Simulation summary

calcite-type GaBO3 (space group R-3c); r2SCAN meta-GGA; mass density: 4.98 g/cm3; energy above the lowest-energy combination of other phases: -28 meV atom⁻¹; atomization energy per atom: 5.85 eV atom⁻¹
ordered In0.125Al0.875N (space group Cm); G0W0 from r²SCAN, with spin-orbit coupling where it matters, averaged at 300 K, over all directions; avg. m_h* at the G0W0 level: 2.07 m₀
CaZn2N2 (space group P-3m1); r²SCAN+rVV10; volume per atom: 12.2 Å³ per atom
ordered Mg1.5Zn0.5Au (space group Cmmm), (111)-oriented surface; r2SCAN meta-GGA; work function: 3.91 eV
Pd2GaTe (space group P21/c), gap: HSE06, wavelength: 365, period: 100, width: 30, height: 150; an index that was given by hand (remark: with an index that was given by hand); WGP extinction ratio at 365 nm: 25.9 dB; wire-grid polarizer transmittance at 365 nm: 66 %; thin-film refractive index (n) at λ = 365 nm: 2.05; extinction coefficient κ of the film at a wavelength of 365 nm: 2.68
chalcopyrite AgInSe2 (space group I-42d); r²SCAN+rVV10; κ_L along a at room temperature (BTE, r2SCAN): 0.59 W/m·K; phonon thermal conductivity along b at room temperature from r²SCAN Boltzmann transport calculations: 0.59 W/m·K; lattice thermal conductivity along [001] at room temperature obtained by solving the BTE with r2SCAN force constants: 0.57 W/m·K; Λ_50 at room temperature (phonon BTE, r2SCAN): 4.4 nm; average LTC at room temperature excluding isotope scattering, from r2SCAN Boltzmann transport calculations: 0.59 W/m·K; four-phonon scattering fraction for heat-carrying modes at room temperature from the Boltzmann transport equation with r2SCAN: 43.6 % [measured: thermal conductivity 0.99 W/(m K) (polycrystal, 300 K)]
Y2MnFeO6 (space group P21/c); r²SCAN+U; min. optical phonon freq. (Γ point): 102 cm^-1
TbScTe (space group P4/nmm), (111)-oriented surface; r²SCAN+rVV10; E_surf: 1.11 J/m²
In2S3 (space group Imm2); HSE06 hybrid DFT; net magnetic moment μ: 0.00 Bohr magnetons per atom
ThBC (space group P4122); r2SCAN meta-GGA; shear modulus G: 77 GPa; elastic modulus: 193 GPa
Al2SnO4 (space group Ama2); r2SCAN meta-GGA; formation energy per atom: -2.68 eV atom⁻¹
Ti3Se4 (space group P63/m); r2SCAN meta-GGA; formation energy per atom: -1.37 eV atom⁻¹
Dy2RhGa3 (space group Cm); r2SCAN meta-GGA; relative width of the superconducting gap distribution on the Fermi surface in r2SCAN, with any spin-orbit coupling correction: 29 %; r2SCAN London penetration depth λ_L in the clean limit, including any SOC correction: 64 nm; coherence length ξ of the defect-free superconductor from r2SCAN, with any correction for spin-orbit interaction: 187 nm; λ⟨ω²⟩: 102 meV²; Allen-Dynes logarithmic average frequency ω_ln (r2SCAN, any SOC correction included): 10.7 meV
PdZn2 (space group Cmm2); r2SCAN meta-GGA; shear modulus G: 51 GPa; elastic modulus: 137 GPa
AsSe2 (space group C2), gap: own, wavelength: 589, thickness: 500; r2SCAN meta-GGA; theoretical energy of the absorption threshold above the fundamental gap: 0.26 eV; theoretical Kane energy E_P of the lowest direct interband transition: 0.47 eV; refractive index n (λ = 589 nm): 3.20; Δn at 589 nm: 0.719
Nb2PS10 (space group P21212); r²SCAN+D4; volume per atom: 25.2 Å³ per atom [measured: volume 24.67 Å³/atom (293 K, diffraction)]